Computed values

r²SCAN+rVV10 run on wolframite-type ZnWO4 finished: magnetic moment per atom = 0.0 μB/atom
PBE run on BaF2 [#4] finished: E_f = -3.8 eV per atom [expt.: BaF2 (fluorite type, Fm-3m): formation enthalpy = -287 kcal/mol (298 K)]
r²SCAN run on LiBr [F-43m] finished: V/N = 25 Å^3/atom [expt.: LiBr (Fm-3m): volume = 20.81 Å³/atom (diffraction)]
r²SCAN run on Zr8H9 [#155] finished: ρ = 5.98 g cm⁻³, formation energy with respect to competing phases = 89 meV/atom, energy of cohesion = 4.34 eV per atom, density of states at the Fermi level = 0.50 per eV per atom
r²SCAN+rVV10 run on PbSnBr4 [#26] finished: magnetic moment per atom = 0.0 μB/atom
r²SCAN+rVV10 run on TlTaOI4 [#5] finished: theoretical band gap Eg = 0.9 eV
PBE run on TaMnCo2As2 [#31] finished: ρ = 10.26 g cm⁻³, energy of cohesion = 4.98 eV per atom, density of states at the Fermi level = 0.52 per eV per atom
r²SCAN run on LaOsTcO6 [P-31c] finished: largest atom-resolved magnetic moment = 1.63 μ_B, μ_0M_s = 0.00 T
HSEsol run on BaMg5Sb4 [I-4m2] finished: theoretical direct gap Eg^dir = 1.15 eV, ρ = 4.20 g cm⁻³, formation energy with respect to competing phases = 36 meV/atom
r²SCAN, under hydrostatic pressure run on CsPbAlTe3 [#63] finished: hydrostatic bulk modulus = 15 GPa
r²SCAN run on Ti2Zn4O [#164] finished: E_f = -0.8 eV per atom
HSE06 run on GdCmO3 [#164] finished: theoretical direct gap Eg^dir = 4.85 eV
PBE run on Ba2Cr4SiAs3 [#99] finished: E_f = -0.4 eV per atom
DD-r²SCANH with spin-orbit coupling run on K4Te2(CO3) [#164] finished: excess of the smallest direct bandgap over the fundamental bandgap at the DD-r2SCANH level = 0.00 eV
r²SCAN run on V2FeC2 [#63] finished: largest atom-resolved magnetic moment = 1.88 μ_B, μ_0M_s = 0.49 T, absolute spin polarisation at the Fermi level = 37 %, energetic preference for ferromagnetism over the lowest-lying alternative ordering = 22.4 meV per magnetic atom
r²SCAN run on YScO3 [#62] finished: magnetic moment per atom = 0.0 μB/atom
PBE run on Cs2ZnHfS4 [#70] finished: ρ = 3.83 g cm⁻³, formation energy with respect to competing phases = 26 meV/atom, energy of cohesion = 3.98 eV per atom
r²SCAN+D3 run on distorted perovskite CaHfS3 finished: theoretical band gap Eg = 1.8 eV
r²SCAN+U run on Na11HgMo4F22 [P-1] finished: E_f = -2.8 eV per atom
HSE06 run on Fe3CrO6 [#7] finished: largest atom-resolved magnetic moment = 3.93 μ_B, μ_0M_s = 0.00 T, energetic preference for ferromagnetism over the lowest-lying alternative ordering = -187 meV per magnetic atom
PBEsol run on Ni2MnF6 [#136] finished: magnetic moment per atom = 0.0 μB/atom
r²SCAN run on Mn3Au11 [#12] finished: largest atom-resolved magnetic moment = 4.30 μ_B, μ_0M_s = 0.00 T, absolute spin polarisation at the Fermi level = 0.0 %, energetic preference for ferromagnetism over the lowest-lying alternative ordering = -8 meV per magnetic atom
r²SCAN+U run on BaLa2Ni2O6 [I4/mmm] finished: magnetic moment per atom = 0.0 μB/atom
PBE run on Si-II finished: formation energy with respect to competing phases = 288 meV/atom